How well do first-principles methods describe C2H12GaN2O11P3 (Cc)?

Volume. Calculations give 9.01 Å³/atom with r2SCAN+rVV10. In the lab it is 9.26 Å³/atom (293 K, diffraction).